DFT results

Na4RaP2 (#166), -1% uniaxial deformation along [1-100] | HSE06 | average volume per atom: 26.0 Å³/atom
CdGaAlSSe3 (#1) | TM | average volume per atom: 24.5 Å³/atom
HfZrRu2Sb2 (#115), +2.4% uniaxial deformation along [110] | MACE-MPA-0 (machine-learned potential) | average volume per atom: 21.3 Å³/atom
Cs2TaOCl5 (#107) | r2SCAN | average volume per atom: 30.4 Å³/atom
CsRbMg2P2 (#99) | vdW-DF-cx | average volume per atom: 27.7 Å³/atom
Sr4CaO5 (I4/m) | vdW-DF3-opt2 | average volume per atom: 16.4 Å³/atom
Zr2Hf3Ir (#166) | HSE06 | average volume per atom: 21.3 Å³/atom
Au3Cu (#139), -1.2% biaxial strain parallel to (100) | PET-OMAD-S (machine-learned potential) | average volume per atom: 15.6 Å³/atom [measured: unstrained Au3Cu (Pm-3m): volume 17.07 Å³/atom (diffraction)]